scandium gallium nitride Sc₂GaN₃ (#139); HSEsol; theoretical lowest direct band-gap energy E_dir: 1.544 eV
strontium zirconium tin oxide Sr₂ZrSnO₆ (#87); PBE; theoretical lowest direct band-gap energy E_dir: 4.148 eV
indium gallium aluminum phosphide In₂Ga₂Al₃P₇ (#119); r2SCAN; theoretical lowest direct band-gap energy E_dir: 1.886 eV
silver lanthanum oxide AgLaO₂ (#166); HSE06@PBE; theoretical lowest direct band-gap energy E_dir: 4.182 eV
calcium tin iodide Ca₃SnI₈ (#156), +0.5% biaxial strain in the (0001) plane; GLLB-SC; theoretical lowest direct band-gap energy E_dir: 3.490 eV
W2S3Se (P-3m1), P-3m1 order with 20% unlike pairs; r2SCAN; theoretical lowest direct band-gap energy E_dir: 1.150 eV
In2GaAlO6 (R3); GW (G0W0 from PBEsol); theoretical lowest direct band-gap energy E_dir: 3.893 eV
indium gallium aluminum oxide InGa₂AlO₆ (#8); HSE06@PBE; theoretical lowest direct band-gap energy E_dir: 3.319 eV
cubic perovskite BaTiO₃; HSE06; theoretical lowest direct band-gap energy E_dir: 3.167 eV; vs measured: band gap 3.41 eV (thermal gap from high-temperature equilibrium conductivity (above 600 C), conductivity minimum vs PO2)
scandium aluminum oxide ScAlO₃ (#221); revTPSS; theoretical lowest direct band-gap energy E_dir: 2.399 eV
lithium bismuth tin oxide LiBiSn₂O₆ (#146), at 2 GPa; PBE; theoretical lowest direct band-gap energy E_dir: 2.728 eV
ellisite (Tl3AsS3) (R3m); r2SCAN; theoretical lowest direct band-gap energy E_dir: 1.409 eV
Pb2SnTiO6 (P4/mmm); GLLB-SC; theoretical lowest direct band-gap energy E_dir: 4.057 eV
Al3BN4 (P3m1); HSE06@PBE; theoretical lowest direct band-gap energy E_dir: 6.032 eV
β-NaS; HSE06; theoretical lowest direct band-gap energy E_dir: 2.367 eV
potassium niobium oxide KNbO₃ (#38); HSE06@PBE; theoretical lowest direct band-gap energy E_dir: 4.632 eV
KLiH₂O₂ (#115); PBEsol; theoretical lowest direct band-gap energy E_dir: 3.347 eV
GeSb₂Te₄, atomically thin sheet; HSE06@PBE; theoretical lowest direct band-gap energy E_dir: 0.865 eV
SiGe (#156); HSE06; theoretical lowest direct band-gap energy E_dir: 1.360 eV
ScGaAlN3 (P3m1); PBE; theoretical lowest direct band-gap energy E_dir: 2.100 eV
In3AlP2As2 (Pmm2), +3% biaxial strain in the (001) plane; HSE06@PBE; theoretical lowest direct band-gap energy E_dir: 0.866 eV
Ge3SiO8 (C2), +2% biaxial strain in the (001) plane, other dimensions held; GLLB-SC; theoretical lowest direct band-gap energy E_dir: 6.882 eV
GaAl₂BN₄ (#187), at 4 GPa; HSE06+D3(BJ); theoretical lowest direct band-gap energy E_dir: 3.274 eV
calcium magnesium fluoride CaMgF₄ (#36); PBE0@PBE; theoretical lowest direct band-gap energy E_dir: 9.674 eV
wurtzite SiC; GW (G0W0 from PBE); theoretical lowest direct band-gap energy E_dir: 4.936 eV; vs measured: SiC (3C, F-43m): smallest direct gap 6.0 eV (298 K)
ScInGaAlO₆ (#146); r2SCAN; theoretical lowest direct band-gap energy E_dir: 3.849 eV
LiScBr4 (Cmmm); LDA; theoretical lowest direct band-gap energy E_dir: 1.923 eV
β-quartz GeO2 (P6222); r2SCAN; theoretical lowest direct band-gap energy E_dir: 4.083 eV; vs measured: GeO2 (rutile, P42/mnm): band gap 4.68 eV
magnesium zinc sulfide MgZn₅S₆ (#146); PBE; theoretical lowest direct band-gap energy E_dir: 2.353 eV
Zn7Se2Te5 (R3m); r²SCAN0; theoretical lowest direct band-gap energy E_dir: 2.371 eV
hafnium zirconium oxide HfZrO₄ (#115); B3LYP; theoretical lowest direct band-gap energy E_dir: 6.277 eV
indium aluminum phosphide InAlP₂ (#115), -0.5% biaxial strain in the (001) plane; PBEsol0; theoretical lowest direct band-gap energy E_dir: 3.188 eV; vs measured: Al0.5In0.5P (alloy, F-43m): smallest direct gap 2.69 eV (film, 5 K)